Simulation summary

GGA-PBEsol gives In4GaP5 in No. 160 a lattice constant a of 4.095 Å and a lattice constant c of 50.25 Å.
GGA-PBEsol predicts that SrPd4Pt in No. 65 has a density of states within about 0.4 eV of the Fermi level of 0.801 states/eV per atom and an energy of mixing from SrPt5 and SrPd5 in the P6/mmm structure of -15.93 meV/atom.
GGA-PBEsol gives B2AlAsSb2 in P3m1 a lattice constant a of 3.783 Å, a lattice constant c of 9.458 Å, a density of 5.201 g/cm³, a mean distance to the nearest neighbour of 2.232 Å and a shortest distance between two atoms of 2.088 Å.
SevenNet-l3i5 (machine-learned potential) predicts that HfTiO4 (100) in No. 12 (slab thickness = 18.1 Å) has a surface energy of 0.87 J/m2.
GGA-PBEsol predicts that the neutral V_{Sb} defect (6-fold site) in Sr3Zn4Sb4 in No. 12 (relative to the pure elements, supercell of 33 atoms) has a formation energy of -0.22 eV.
GGA-PBEsol gives rutile WO2 (001) in No. 136 (slab thickness = 5.3 Å) a surface energy of 1.53 J/m2.
PET-OMat-S (machine-learned potential) predicts that Cu3Ru in No. 221 has a volume of 12.5 Å³/atom.
HSE predicts that TiCrO4 (100) in No. 31 (slab thickness = 8.7 Å) has a largest spin moment on one atom of 2.223 μB.
GGA-PBE predicts that MgZnSe2 (11-20) in No. 156 (slab thickness = 6.2 Å) has a mean distance to the nearest neighbour of 2.470 Å, a distance between the film's outermost nuclei of 4.546 Å and a shortest distance between two atoms of 2.402 Å.
GGA-PBEsol gives Ge2BiSbTe5 (010) in No. 8 (slab thickness = 12.1 Å) an ionization energy of 4.59 eV.
WC predicts that the (10-10) facet of cadmoselite (CdSe) (slab thickness = 3.8 Å) has an electron affinity of 3.93 eV. As measured, CdSe (P63mc) has an electron affinity of 4.95 eV (approximate value).
HSEsol predicts that Cs3TlSn2Cl12 in P-4m2 has a calculated band gap of 3.89 eV.
GGA-PBEsol predicts that CdHgTe2 (11-20) in No. 156 (slab thickness = 9.2 Å) has an electron affinity of 4.04 eV.
GGA-PBE predicts that an atomically thin sheet of CrSiTe3 has an electron affinity of 4.45 eV.
MACE-MPA-0 (machine-learned potential) gives TiNbN2 in No. 187 a formation energy of -1.43 eV/atom.
GGA-PBE gives HfZr2TiSi4 in No. 6 (remark: doubtful: it includes the strain energy of another functional's geometry) a formation energy of -0.85 eV/atom.
optB86b-vdW gives PdSe2 (001) in No. 205 (slab thickness = 12.5 Å) a density of states within about 0.2 eV of the Fermi level of 0.428 states/eV per atom.
r²SCAN gives LiCoF4 (010) in No. 14 (slab thickness = 4.8 Å) (remark: not the ground state) a surface energy of 0.53 J/m2.
PBE+D3(BJ) predicts that a sheet of SnZnTe2 in R3m (2 layers) (remark: doubtful: the gap is so narrow that the bands may be inverted) has a mean electron effective mass of 0.33 m_e.
PET-OMat-S (machine-learned potential) predicts that LuCuAuIn in No. 216 has a transverse speed of sound in a polycrystal of 1.470 km/s and an elastic Debye temperature of 184.6 K.
revPBE+D3(BJ) predicts that AlGaP2 in Cm has a volume of 19.9 Å³/atom.
PBEsol+D3(BJ) gives the (11-20) surface of CsNaCl2 in R-3m (11.1 Å film) an ionization energy of 5.62 eV.
GGA-PBE gives La2MgZn in No. 123 a density of states within about 0.4 eV of the Fermi level of 1.008 states/eV per atom, a shear modulus (Hill average) of 22.25 GPa, a Young's modulus (Hill average) of 56.06 GPa, an energy of mixing from LaZn and LaMg in the Pm-3m structure of 26.94 meV/atom, a Poisson's ratio (Hill average) of 0.260 and a longitudinal speed of sound in a polycrystal of 3.596 km/s.
GGA-PBE gives Ti3Sn in Cmcm a lattice constant a of 5.770 Å, a lattice constant b of 10.49 Å, a lattice constant c of 4.746 Å, a density of 6.062 g/cm³, a mean distance to the nearest neighbour of 2.835 Å and a shortest distance between two atoms of 2.788 Å. In experiments on it, a = 5.87, b = 10.37, c = 4.76 Å (93 K, powder X-ray diffraction, on the paper's own axes). In experiments on Ti3Sn (P63/mmc), the density is 6 g/cm³.
PET-OMAD-S (machine-learned potential) predicts that B1 MgTe (110) (slab thickness = 16.7 Å) has a surface energy of 0.55 J/m2.
GGA-PBEsol gives Hg2ZnCdTe4 in I-42m a bulk modulus of 43 GPa.
GGA-PBEsol gives Sn3GeO8 in No. 65 a lattice constant a of 6.613 Å, a lattice constant b of 6.640 Å and a lattice constant c of 6.277 Å.
GGA-PBEsol gives zinc replacing boron (site 4 of 4) in AlB4N4P in R3m, #160 (substitution level 1/16) a density of states within about 0.4 eV of the Fermi level of 0.072 states/eV per atom.
GGA-PBEsol predicts that the neutral V_{C} defect in Cs2PtC2 in No. 164 (30-atom host supercell) has a calculated widest gap near the Fermi level of 0.434 eV and a calculated gap between filled and empty levels of 0.434 eV.
optB88-vdW predicts that the neutral V_{P} defect (site 3 of 3) in TaNb3AsP3 in No. 8 (relative to the pure elements, supercell of 24 atoms) (remark: doubtful: it includes the strain energy of another functional's geometry) has a formation energy of 4.30 eV.
PBE+D3(BJ) gives hexagonal La2O2S (11-20) in No. 164 (slab thickness = 8.0 Å) an electron affinity of 1.63 eV.
GGA-PBEsol predicts that CsCl-type TiFe (110) (slab thickness = 16.5 Å) has a density of states within about 0.2 eV of the Fermi level of 0.560 states/eV per atom.